| Compound | Symmetry | Method | Atomic volume [Å^3/atom] | experimental value |
|---|---|---|---|---|
| Cs2NaTaTe4 | I-42m | r²SCAN+rVV10 | 40.6 | - |
| TiAg2Al5 | Pmma | r2SCAN | 16.0 | - |
| CaSiAs2 | I-42d | HSEsol | 23.5 | - |
| phosphorus trioxide | P21/c | r2SCAN | 15.6 | P2O3 (P21/m): volume 16.60 Å³/atom (diffraction) |
| CsYMgSe3 | Cmcm | r²SCAN+rVV10 | 31.0 | - |
| MnCoPtSn | P4/nmm | r2SCAN | 15.0 | - |
| Hf3TaPd5 | P4/nmm | r2SCAN | 17.3 | - |
| Hf2N2Po | I4/mmm | r2SCAN | 17.8 | - |
| BaCr4S7 | P21/c | r2SCAN | 19.2 | - |
| VRu2 | Pnma | r2SCAN | 13.4 | - |
| Pt2SbTe3 | P-1 | r2SCAN | 25.2 | - |
| MnFe3Al4 | P4/mmm | r2SCAN | 13.0 | - |
| MgNb8C6As4 | P2/m | r2SCAN | 14.5 | - |
| FeTiN2 | Pnma | r2SCAN | 10.9 | - |
| Cd3Zn4Al4Se12 | P1 | r2SCAN | 25.4 | - |
| AcTc2Ge2 | I4/mmm | r2SCAN | 20.4 | - |